1. HfTaSe$_3$Te (#156): vdW-DF2 E$_f$ -0.90 eV/atom
2. Sc-Sn compound Sc$_5$Sn$_4$ (#12): PET-MAD-S 1.6 (machine-learned potential) V/N 22.8 Å^3/atom
3. thortveitite-type In$_2$Si$_2$O$_7$, +2% [001] uniaxial strain, lateral dimensions fixed: DFT (PBEsol) energy difference ΔE with respect to the unstrained lattice 3.054 meV per atom, σ (uniaxial, tension positive) 4.493 GPa
4. Cd3ZnSTeSe2 (Amm2): B1WC V/N 27.0 Å^3/atom
5. Sc2Rh4CdAl (P4/mmm): DFT (PBEsol) E$_f$ -0.86 eV/atom
6. Hf$_2$CAs (#194), -1% (0001) biaxial strain: HSE06 hybrid DFT calculated energy gap 0.00 eV
7. Zr-Cr-Mn-Co compound Zr$_2$CrMnCo$_2$ (#63): HSE06 hybrid DFT (remark: doubtful: the cell isn't fully relaxed) DOS near E$_F$ (about ±0.4 eV) 0.615 states/eV per atom, spin polarization near E$_F$ -18.82 %, maximum local spin moment 3.895 μB
8. HfSn2ZrS8 (C2/m): DFT (PBEsol) V/N 22.9 Å^3/atom
9. Co-Ga-Al compound Co$_6$Ga$_5$Al (#65): DFT (PBEsol) min. optical phonon freq. at Γ (imag. as negative) 116.6 1/cm
10. strontium carbide SrC$_2$ (#2): PET-OMAD-S (machine-learned potential) (remark: without LO-TO splitting) maximum zone-center phonon frequency (no LO-TO splitting) 1865 1/cm; vs measured: SrC2 (I4/mmm): highest zone-centre phonon = 1852 cm⁻¹ (Raman)
11. YbH4N2 (I41/amd): MACE-MPA-0 (machine-learned potential) V/N 9.8 Å^3/atom; vs measured: volume = 10.04 Å³/atom (293 K, diffraction)
12. Fe-Ir compound Fe$_5$Ir$_4$ (#139): PET-OMat-S (machine-learned potential) (remark: not the ground state) modulus of rigidity (Hill average) 98.01 GPa, VRH Young's modulus 230.6 GPa, elastic stiffness constant C$_{11}$ 264.5 GPa, elastic stiffness constant C$_{12}$ 20.30 GPa, elastic stiffness constant C$_{13}$ 74.22 GPa, elastic stiffness constant C$_{33}$ 202.8 GPa
13. ordered Si$_{0.5}$Ge$_{0.5}$S$_2$ (#5): MACE-MPA-0 (machine-learned potential) polycrystalline transverse sound velocity 2.438 km/s, θ$_D$ from elastic constants 277.1 K
14. SnGeSTe (#6), uniaxially strained by +1.5% along [010]: rev-vdW-DF2 calculated lowest direct bandgap 0.591 eV
15. Cr-Ir compound Cr$_3$Ir (#223): GAM E$_f$ 0.14 eV/atom
16. yttrium nickel germanide YNi$_2$Ge$_2$ (#129): PET-OMat-S (machine-learned potential) E$_f$ -0.70 eV/atom
17. barium scandium iron oxide BaSc$_2$FeO$_6$ (#148), [0001], [1$\bar{1}$00] shear strain component = +2.25%: CHGNet 0.3.0 (machine-learned potential) energy difference ΔE with respect to the unstrained lattice 0.497 meV per atom, shear stress τ 0.400 GPa
18. Fe6RuGe (P4/mmm): DFT (PBEsol) DOS near E$_F$ (about ±0.2 eV) 1.014 states/eV per atom, spin polarization near E$_F$ 0.37 %, maximum local spin moment 2.378 μB
19. CoNi (R-3m): r2SCAN+SOC DOS near E$_F$ (about ±0.2 eV) 0.997 states/eV per atom, maximum local spin moment 1.864 μB, maximum magnitude of the site-projected orbital moment 0.069 μB; vs measured: CoNi (Fm-3m): ordered moment = 1.8 μB (for Co, neutron diffraction)
20. Ca2AuO2I (R-3m): r2SCAN meta-GGA cell length a 3.884 Å, length of lattice vector c 29.74 Å, mass per unit volume 5.591 g/cm3, average nearest-neighbor distance 2.326 Å, shortest center-to-vertex distance in the O coordination polyhedron 2.016 Å, maximum first-shell O–neighbour separation r$_{max}$ 2.016 Å
21. Rh-Zn-Co-Bi compound Rh$_2$ZnCoBi$_8$ (#139): PET-OMat-S (machine-learned potential) E$_f$ 0.00 eV/atom
22. gold indium antimonide Au$_2$In$_3$Sb$_2$ (#42): r2SCAN meta-GGA (remark: doubtful: it relaxed to a cell whose proportions differ from the given one's by over 8%) DOS near E$_F$ (about ±0.2 eV) 0.396 states/eV per atom
23. face-centered cubic V: r2SCAN meta-GGA calculated energy gap 0.00 eV; vs measured: V (Im-3m): band gap = 0 eV (a metal, no gap)
24. sodium indium iodide NaIn$_4$I$_5$ (#166): r2SCAN meta-GGA E$_f$ -0.81 eV/atom
25. Mo-Cu compound MoCu$_5$ (#189), constrained to the MoNi$_5$ lattice: DFT (PBEsol) DOS near E$_F$ (about ±0.2 eV) 0.424 states/eV per atom
26. InSbSnTe$_4$, sheet: DFT-LDA (remark: doubtful) VBM depth below vacuum 4.94 eV
27. Nb-Pd compound NbPd$_2$ (#71), uniaxially strained by +1% along [100]: MGGAC DOS near E$_F$ (about ±0.2 eV) 0.593 states/eV per atom, ⟨v$_F$⟩ 5.509 10⁵ m/s
28. Ga$_3$Al$_3$N$_5$P (#25): r2SCAN meta-GGA R at 589 nm 18.09 %, real refractive index (589 nm) 2.476, imaginary refractive index (589 nm) 0.087, real refractive index (193 nm) 2.697, imaginary refractive index (193 nm) 1.761
29. SnTeS4 (P2/m), +3% shear strain between [100] and [010]: PBEsol+D3(BJ) calculated lowest direct bandgap 1.162 eV
30. CsRbOsO4 (I-4): HSE06 hybrid DFT V/N 27.8 Å^3/atom
31. Na$_4$C$_4$P$_3$N (#25): DFT (PBEsol) electron effective mass m* 1.03 m_0
32. barium tungsten oxide Ba$_3$WO$_6$ (#225), pressurized to 15 GPa: DD-r2SCANH calculated lowest direct bandgap 4.768 eV